DFT results

ordered Ga0.5Al0.5As in Pmc2_1
functional: hybrid DFT (HSE06)
calculated band gap: 1.76 eV

ZnCd5Se6 in C2/m
functional: HSE06+D3(BJ)
calculated band gap: 0.73 eV

NiBaS2 in P4/nmm, [110] axis strained uniaxially by -2%
functional: MS2
calculated band gap: 0.00 eV

WZrYbO6 in P4mm
functional: DFT-PBEsol
remark: doubtful
calculated band gap: 0.00 eV

CdMnTe2 in Pm
functional: DFT (r2SCAN)
calculated band gap: 1.70 eV
observed: CdMnTe2 (alloy, F-43m): band gap 2.1 eV (293 K, optical absorption edge)

4H-silicon carbide, P63mc starting geometry (form 2)
functional: HSE06@PBE
calculated band gap: 3.19 eV
observed: band gap 3.26 eV (4H, 300 K)

CoNiGe4 in R-3m, +0.5% uniaxial strain along [0001]
functional: DFT-PBEsol
calculated band gap: 0.00 eV

Bi2Te3-type indium(III) telluride
functional: DFT-PBE
calculated band gap: 0.00 eV
observed: In2Te3 (α, F-43m): band gap 1.2 eV (0 K)

AlIn5N6 in R3
functional: hybrid DFT (HSE06)
calculated band gap: 1.29 eV

ordered Ta0.125Nb0.875P in P2/m
functional: DFT-PBEsol
calculated band gap: 0.00 eV

TiCrTaC in P-3m1, at p = 15 GPa
functional: DFT (LDA)
calculated band gap: 0.00 eV

trigonal Sc3LaB4O12
functional: DFT-PBE
calculated band gap: 4.38 eV